Crystal, Space group, System, Functional, Remark, Result, measured
Pt₈Cu₃AgGa₄, Immm, under 5 GPa pressure, CHGNet 0.3.0 (machine-learned potential), -, V/N 14 A^3/atom, -
TaPt₂Cu, P4/mmm, -, LAK, -, density of states N(E) averaged over approximately EF ± 0.2 eV 0.515 states/eV per atom; mean carrier speed at the Fermi energy 5.489 10⁵ m/s, -
PdCoNi₄, Pmmm, -, PBEsol+SOC, -, density of states N(E) averaged over approximately EF ± 0.2 eV 1.325 states/eV per atom; largest on-site spin moment 1.776 Bohr magnetons; magnitude of the largest atomic orbital magnetic moment 0.069 Bohr magnetons, -
ordered In₀.₅Ga₀.₅As, P3m1, -, RPA@r²SCAN, -, heat of formation -0.3 eV atom⁻¹, -
AgCo4NiGa2, R-3m, -, SevenNet-l3i5 (machine-learned potential), -, V/N 13 A^3/atom, -
Mo2Co2Al, Immm, -, HSE06 hybrid DFT, -, V/N 13 A^3/atom, -
CaTiO3, P4mm, -, DFT (PBEsol), -, electron band mass 0.64 mₑ, -
CaIrInSn, Cmc2₁, under 2 GPa pressure, PET-OMat-S (machine-learned potential), -, V/N 22 A^3/atom, -
HgS, R3m, -, HSE06 hybrid DFT, doubtful: it includes the strain energy of another functional's geometry, heat of formation -0.2 eV atom⁻¹, "HgS (α (cinnabar), P3121): formation enthalpy -58.2 kJ/mol (298 K)"
Hf₅S₂Se₄Te₄, P3m1, -, DFT-LDA, -, density of states N(E) averaged over approximately EF ± 0.4 eV 0.248 states/eV per atom, -
ordered LuTe₀.₅S₀.₅, P6₃/mmc, -, PET-OMat-S (machine-learned potential), -, Debye characteristic temperature from elastic data 246.2 K, -
wurtzite-stannite Cu₂CdGeS₄, Pmn2₁, "ε_[001] = +1.6%, uniaxial", sX-LDA, -, calculated smallest direct gap 1.774 eV, "unstrained Cu2CdGeS4 (orthorhombic wurtzite-like, Pmn21): band gap 2.05 eV (quoted from earlier experiment)"
Mo₃Au₂, I4/mmm, -, r2SCAN meta-GGA, -, density of states N(E) averaged over approximately EF ± 0.2 eV 0.648 states/eV per atom; arithmetic mean of the Voigt and Reuss shear moduli 68.17 GPa; VRH Young's modulus 183.0 GPa; stiffness matrix element C11 239.3 GPa; stiffness matrix element C12 185.1 GPa; stiffness matrix element C13 149.1 GPa, -
SrCa2As2, P-3m1, -, SevenNet-0 (machine-learned potential), -, incompressibility 33 GPa, -
YSc₂Te₃, P-3m1, -, MACE-MPA-0 (machine-learned potential), -, incompressibility 58 GPa, -
GeC, P2₁/m, under 2.5 GPa pressure, DFT (PBEsol), -, density of states N(E) averaged over approximately EF ± 0.2 eV 0.163 states/eV per atom, -
Ti₂PtNi, P2₁/m, -, mBEEF, doubtful: it includes the strain energy of another functional's geometry, heat of formation -0.8 eV atom⁻¹, -
Rb₃NbO₄, I-42m, -, DFT (PBEsol), -, direction-averaged hole mass mh (harmonic mean) 3.406 mₑ, -
TiRuCoAl, Pmmm, -, PET-OMat-S (machine-learned potential), without LO-TO splitting, maximum zone-center phonon frequency (no LO-TO splitting) 375 cm-1, -
Cs2MgBr2Cl2, I4/mmm, -, DFT (PBEsol), -, direction-averaged hole mass mh (harmonic mean) 1.758 mₑ, -
Hg₈Ge, I4/mmm, -, vdW-DF3-opt1, -, heat of formation 0.1 eV atom⁻¹, -
Ni3Pt4Cu, P4/mmm, +1% uniaxial strain along [001], EAM (force field), -, energy difference ΔE with respect to the unstrained lattice 0.283 meV atom⁻¹; tension-positive uniaxial stress 0.732 GPa, -
WInCl6, F-43m, -, vdW-DF3-opt1, -, heat of formation -1.0 eV atom⁻¹, -
LaPtNi3Pd, Imma, -, DFT (PBEsol), -, heat of formation -0.5 eV atom⁻¹, -
Mo₁₅Sn₂Se₁₉, R-3c, "-3% biaxial strain parallel to (0001), zero out-of-plane strain", HSE06 hybrid DFT, -, energy difference ΔE with respect to the unstrained lattice 14.25 meV atom⁻¹; mean in-plane stress (negative in compression) -3.755 GPa, -
MgZnSi₂P₄O₁₆, C2/m, -, SevenNet-0 (machine-learned potential), -, arithmetic mean of the Voigt and Reuss shear moduli 64.48 GPa; VRH Young's modulus 154.5 GPa; ν (Hill average) 0.198; longitudinal wave speed cL in a polycrystal 7.044 km/s; isotropic aggregate VS 4.324 km/s; Debye characteristic temperature from elastic data 647.9 K, -
Au₂AlBSe₄, I-4, -, HSE06 hybrid DFT, -, heat of formation -0.3 eV atom⁻¹, -
InGaPSb, P222₁, "+3% biaxial strain parallel to (001), zero out-of-plane strain", SG4, -, energy difference ΔE with respect to the unstrained lattice 17.92 meV atom⁻¹; mean in-plane stress (negative in compression) 3.432 GPa, -
Cd3Zn2STe4, Cm, -, GLLB-SC, -, calculated smallest direct gap 1.374 eV, -
Hf₆CuTeSe, P-6, -, r²SCAN+SOC, -, density of states N(E) averaged over approximately EF ± 0.2 eV 0.464 states/eV per atom, -
Mg2Sn4Se5Te, P3m1, -, DFT (PBEsol), -, heat of formation -0.6 eV atom⁻¹, -
Pb₂P₃O₁₀, Cm, -, MACE-MPA-0 (machine-learned potential), -, heat of formation -2.1 eV atom⁻¹, -